| formula | symmetry | case | observed | method | computed energy band gap [eV] |
|---|---|---|---|---|---|
| LaSe2 | Immm | (100) surface, 6.4 Å film | LaSe2 (P21/c): band gap = 1.06 eV (film, optical transmission) | LDA | 0.00 |